Within DFT-r2SCAN, Cr1 Pd6 Rh1 [P4/mmm, #123] (remark: doubtful) is found to have a cell length a of 5.467 angstrom, a unit cell dimension c of 3.935 angstrom, a ρ_calc of 11.20 g/cm^3, a mean nearest-neighbour distance of 2.730 angstrom, a shortest Pd–neighbor distance in the first coordination shell of 2.727 angstrom and a longest Pd bond length in the first coordination shell of 2.762 angstrom.
Within r2SCAN+D3(BJ), C12H16CdN2S8 [C2/m, #12] (+1.6% (010) biaxial strain) is found to have a cell length a of 16.94 angstrom, a unit-cell parameter b of 7.722 angstrom, a unit cell dimension c of 9.491 angstrom, a ρ_calc of 1.727 g/cm^3, a mean nearest-neighbour distance of 1.313 angstrom and a shortest N–neighbor distance in the first coordination shell of 1.334 angstrom.
Au1 Cu5 [Pmmn, #59] was studied in DFT-r2SCAN, where its cell length a equals 3.631 angstrom, its unit-cell parameter b equals 7.887 angstrom, its unit cell dimension c equals 5.265 angstrom, its ρ_calc equals 11.34 g/cm^3, its mean nearest-neighbour distance equals 2.543 angstrom and its shortest Au–neighbor distance in the first coordination shell equals 2.617 angstrom.
C2 Nb2 Zr1 [Immm, #71] was studied in DFT-r2SCAN, where its cell length a equals 3.248 angstrom, its unit-cell parameter b equals 4.370 angstrom, its unit cell dimension c equals 9.977 angstrom, its ρ_calc equals 7.061 g/cm^3 and its mean nearest-neighbour distance equals 2.211 angstrom.
Fe1 Nb1 O6 Sr2 [C2/m, #12] (-1.2% strain applied along the [010] axis) was studied in DFT-HSE06 (remark: not the ground state), where its cell length a equals 9.724 angstrom, its unit-cell parameter b equals 5.531 angstrom, its unit cell dimension c equals 5.637 angstrom, its ρ_calc equals 5.645 g/cm^3, its mean nearest-neighbour distance equals 2.089 angstrom and its shortest Fe–neighbor distance in the first coordination shell equals 2.002 angstrom.
ordered Ta0.5Nb0.5N [Cm, #8] was studied in DFT-r2SCAN, where its cell length a equals 13.27 angstrom, its unit-cell parameter b equals 3.161 angstrom, its unit cell dimension c equals 5.463 angstrom, its ρ_calc equals 9.594 g/cm^3, its mean nearest-neighbour distance equals 1.971 angstrom and its lattice parameter β (conventional cell) equals 114.2 deg.
Within DFT-PBEsol, Al8 Eu2 Ge3 Rh2 Si1 [I4mm, #107] (under 4 GPa pressure) is found to have a cell length a of 5.823 angstrom, a unit cell dimension c of 16.38 angstrom, a ρ_calc of 5.810 g/cm^3, a mean nearest-neighbour distance of 2.529 angstrom, a shortest Si–neighbor distance in the first coordination shell of 2.347 angstrom and a longest Si bond length in the first coordination shell of 2.547 angstrom.
Within DFT-r2SCAN, WMoRuCu [Pmm2] is found to have a cell length a of 2.759 angstrom, a unit-cell parameter b of 4.349 angstrom, a unit cell dimension c of 4.742 angstrom, a ρ_calc of 12.97 g/cm^3, a mean nearest-neighbour distance of 2.674 angstrom and a shortest W–neighbor distance in the first coordination shell of 2.705 angstrom.
Ba2CePuO6 [Fm-3m] was studied in DFT-PBEsol, where its cell length a equals 8.763 angstrom, its ρ_calc equals 7.450 g/cm^3 and its mean nearest-neighbour distance equals 2.355 angstrom.
Within DFT-r2SCAN, TiAl2 [I41/amd] is found to have a cell length a of 3.949 angstrom, a unit cell dimension c of 24.14 angstrom, a ρ_calc of 3.592 g/cm^3, a mean nearest-neighbour distance of 2.726 angstrom, a shortest Ti–neighbor distance in the first coordination shell of 2.729 angstrom and a longest Ti bond length in the first coordination shell of 3.008 angstrom. In experiments on it, a = 3.976, c = 24.36 Å (HfGa2 type) and the density is 3.512 g/cm³ (X-ray density).
K1 O6 Pb1 Ta2 [Fm-3m, #225] was studied in DFT-r2SCAN, where its cell length a equals 8.051 angstrom, its ρ_calc equals 8.963 g/cm^3, its mean nearest-neighbour distance equals 2.179 angstrom, its shortest Pb–neighbor distance in the first coordination shell equals 2.846 angstrom and its longest Pb bond length in the first coordination shell equals 2.846 angstrom.
B2 Co1 Fe2 [Immm, #71] (under 10 GPa pressure) was studied in DFT-PBEsol, where its cell length a equals 2.992 angstrom, its unit-cell parameter b equals 4.283 angstrom, its unit cell dimension c equals 6.296 angstrom, its ρ_calc equals 7.912 g/cm^3, its mean nearest-neighbour distance equals 1.940 angstrom and its shortest Fe–neighbor distance in the first coordination shell equals 2.130 angstrom.
calcium ferrite-type CaAl2O4 [Pnma, #62] (under 4 GPa pressure) was studied in DFT-r2SCAN, where its cell length a equals 8.852 angstrom, its unit-cell parameter b equals 2.851 angstrom, its unit cell dimension c equals 10.26 angstrom, its ρ_calc equals 4.053 g/cm^3, its mean nearest-neighbour distance equals 1.962 angstrom and its shortest O–neighbor distance in the first coordination shell equals 1.881 angstrom. When CaAl2O4 (P21/c) at ambient pressure is measured, the density is 2.98 g/cm³ (printed as relative density). When CaAl2O4 (Pnma) is measured, a = 8.92, b = 2.871, c = 10.316 Å (powder, X-ray diffraction, on the paper's own axes).
Within DFT-r2SCAN, YSc4Ir5 [P4/mmm] is found to have a cell length a of 3.186 angstrom, a unit cell dimension c of 17.01 angstrom, a ρ_calc of 11.82 g/cm^3 and a mean nearest-neighbour distance of 2.796 angstrom.
Within r2SCAN+D3(BJ), C28H12F4N4O2S2 [P-1, #2] (under 1 GPa pressure) is found to have a cell length a of 6.706 angstrom, a unit-cell parameter b of 7.721 angstrom, a unit cell dimension c of 11.39 angstrom, a ρ_calc of 1.788 g/cm^3, a mean nearest-neighbour distance of 1.236 angstrom and a shortest N–neighbor distance in the first coordination shell of 1.157 angstrom. In experiments on C28H12F4N4O2S2 (P-1), a = 7.971, b = 11.72, c = 7.066 Å (single crystal, 298 K, single-crystal X-ray diffraction, on the paper's own axes).
Within DFT-r2SCAN, Cu4 Pd1 Sr1 [P-6m2, #187] (+0.75% (0001) biaxial strain) is found to have a cell length a of 5.274 angstrom, a unit cell dimension c of 4.087 angstrom, a ρ_calc of 7.560 g/cm^3, a mean nearest-neighbour distance of 2.617 angstrom, a shortest Pd–neighbor distance in the first coordination shell of 2.576 angstrom and a longest Pd bond length in the first coordination shell of 2.576 angstrom.
Nb2 Se1 [P4/nmm, #129] (-1% (001) biaxial strain) was studied in r2SCAN+D3(BJ), where its cell length a equals 3.348 angstrom, its unit cell dimension c equals 9.914 angstrom, its ρ_calc equals 7.912 g/cm^3, its mean nearest-neighbour distance equals 2.700 angstrom, its shortest Nb–neighbor distance in the first coordination shell equals 2.643 angstrom and its longest Nb bond length in the first coordination shell equals 3.348 angstrom.
Cu6 Ge2 In1 Y6 [C2/m, #12] was studied in DFT-r2SCAN, where its cell length a equals 8.287 angstrom, its unit-cell parameter b equals 13.43 angstrom, its unit cell dimension c equals 5.514 angstrom, its ρ_calc equals 6.447 g/cm^3, its mean nearest-neighbour distance equals 2.688 angstrom and its lattice parameter β (conventional cell) equals 99.57 deg.
La2PdZnO6 [R-3] was studied in DFT-PBEsol, where its cell length a equals 5.661 angstrom, its unit cell dimension c equals 13.15 angstrom, its ρ_calc equals 7.447 g/cm^3 and its mean nearest-neighbour distance equals 2.076 angstrom.
Within DFT-r2SCAN, PtNi8 [I4/mmm] (no spin) is found to have a cell length a of 7.479 angstrom, a unit cell dimension c of 3.537 angstrom, a ρ_calc of 11.16 g/cm^3 and a mean nearest-neighbour distance of 2.432 angstrom.
Within DFT-r2SCAN, Cu8 Si1 [I4/mmm, #139] is found to have a cell length a of 7.580 angstrom, a unit cell dimension c of 3.620 angstrom, a ρ_calc of 8.567 g/cm^3 and a mean nearest-neighbour distance of 2.509 angstrom.
Bi4 Cs1 K2 Rb1 Sr4 [I4mm, #107] was studied in DFT-r2SCAN, where its cell length a equals 8.116 angstrom, its unit cell dimension c equals 17.43 angstrom, its ρ_calc equals 4.289 g/cm^3, its mean nearest-neighbour distance equals 3.474 angstrom, its shortest K–neighbor distance in the first coordination shell equals 3.638 angstrom and its longest K bond length in the first coordination shell equals 3.638 angstrom.
Al4 Cr1 [I4/m, #87] (ferromagnetically ordered) was studied in DFT-PBEsol, where its cell length a equals 6.435 angstrom, its unit cell dimension c equals 3.443 angstrom, its ρ_calc equals 3.725 g/cm^3 and its mean nearest-neighbour distance equals 2.620 angstrom.
Cd8 Mg2 S1 Se1 Te8 [P1, #1] (under 3 GPa pressure) was studied in DFT-r2SCAN, where its cell length a equals 7.707 angstrom, its unit-cell parameter b equals 8.933 angstrom, its unit cell dimension c equals 9.888 angstrom, its ρ_calc equals 5.557 g/cm^3, its mean nearest-neighbour distance equals 2.659 angstrom and its shortest Se–neighbor distance in the first coordination shell equals 2.512 angstrom.